## KAgF₂ (Pmma)
DFT (PBEsol) results
hole conductivity effective mass (directional harmonic mean): 2.123 m0

## Ni₄Au₂CuAgPb₈ (C2/m), at a pressure of 2 GPa
DFT (PBEsol) results
density of electronic states g(E) within roughly 0.4 eV on either side of the Fermi level: 0.532 states/eV per atom

## C14 TiCr2 (P63/mmc), at 6 GPa
DFT (PBEsol) results
density of electronic states g(E) within roughly 0.4 eV on either side of the Fermi level: 0.732 states/eV per atom

## LaTeSe₂O (P4/nmm), +2.25% (001) biaxial strain, out-of-plane dimension fixed
MVS results
density of electronic states g(E) within roughly 0.2 eV on either side of the Fermi level: 0.166 states/eV per atom

## AgAu₅Cu (Imm2)
AM05 results
remark: doubtful: it includes the strain energy of another functional's geometry
E_f: -0.01 eV atom⁻¹

## AsF3 (Ama2)
GW (G₀W₀@r²SCAN) results
strong-absorption onset (α = 10 μm⁻¹): 9.440 eV
k at 589 nm: 0.000

## SrAu₂GeO₄ (I222), uniaxial strain ε = -1% along [010]
HSE06 hybrid DFT results
V/N: 16.9 Å³/atom

## Ga2Al5Sb7 (R3m), +1% biaxial strain in the (0001) plane
DFT (PBEsol) results
V/N: 29.6 Å³/atom

## δ-K₃AlF₆, ε_biax = +1% in the (001) plane
GW (G₀W₀@r²SCAN) results
calculated bandgap energy: 10.48 eV

## BaBe₂ZnB₂O₆F₂ (P3̄), at a pressure of 8 GPa
r2SCAN meta-GGA results
remark: doubtful
hole conductivity effective mass (directional harmonic mean): 2.203 m0

## KBiSTe (P21/m)
DFT-LDA results
E_rel (reference: R3m ordering, 33% unlike pairs): 9.940 meV atom⁻¹

## NaAlW₂O₈ (P3̄m1)
r2SCAN meta-GGA results
calculated direct gap E_g,dir: 5.040 eV

## CTe2 (P42/mnm)
HSE06+D3 results
theoretical density: 3.614 g/cm^3
mean nearest-neighbor separation: 1.893 angstrom
unit cell dimension a: 6.221 angstrom
c-axis lattice parameter: 6.345 angstrom
average Te-site bond length (first coordination sphere): 1.893 angstrom

## Hf2Ge (I4/mcm), -1.5% uniaxial strain along [110]
WC results
remark: doubtful
density of electronic states g(E) within roughly 0.2 eV on either side of the Fermi level: 0.411 states/eV per atom

## BeP₂ (P2₁/c), ε_biax = -0.5% in the (010) plane
HSE06 hybrid DFT results
calculated direct gap E_g,dir: 1.761 eV
ΔE vs. the undeformed cell: 0.548 meV atom⁻¹
mean biaxial stress (tension positive): -1.062 GPa

## Co₇In (Fm3̄m), at a pressure of 2.5 GPa
MN15-L results
density of electronic states g(E) within roughly 0.2 eV on either side of the Fermi level: 1.272 states/eV per atom
electron spin polarization in an energy window around E_F: -79.15 %
maximum local spin moment: 2.015 μB

## HfZrSnSe₆ (P3m1)
MACE-MPA-0 (machine-learned potential) results
remark: doubtful: it relaxed to a cell whose proportions differ from the given one's by over 8%
E_f: -0.76 eV atom⁻¹

## C₁₈H₁₆O₄S₂ (P2₁/c), at a pressure of 2 GPa
DFT-LDA results
V/N: 8.3 Å³/atom
experimental value: C18H16O4S2 (P21/c) at ambient pressure: volume 10.39 Å³/atom (293 K, diffraction)

## NiCu₆ (C2/m), uniaxial strain ε = +0.75% along [010]
r²SCAN+rVV10 results
density of electronic states g(E) within roughly 0.2 eV on either side of the Fermi level: 0.411 states/eV per atom
ΔE vs. the undeformed cell: 0.290 meV atom⁻¹
applied uniaxial stress (σ > 0 for tension): 1.074 GPa

## Cu2SnS2Te (Imm2)
r2SCAN meta-GGA results
V/N: 22.7 Å³/atom

## RuCo₃ (P4/mmm), using the MnCo₃ cell parameters
r2SCAN meta-GGA results
calculated bandgap energy: 0.00 eV

## FeCo₂B₄ (Immm)
HISS results
remark: doubtful
V/N: 7.7 Å³/atom

## BaCaSn₂O₆ (P4/mmm)
r2SCAN meta-GGA results
theoretical density: 6.251 g/cm^3
mean nearest-neighbor separation: 2.204 angstrom
unit cell dimension a: 5.774 angstrom
c-axis lattice parameter: 4.070 angstrom
mean distance between the tin site and the 6 closest atoms: 2.040 angstrom

## hexagonal BN, -4.5% (0001) biaxial strain, out-of-plane dimension fixed
GW (G₀W₀@PBEsol) results
calculated direct gap E_g,dir: 5.687 eV
experimental value: BN (hexagonal (layered), P63/mmc): smallest direct gap 6.42 eV (film, 300 K, photocurrent excitation spectroscopy)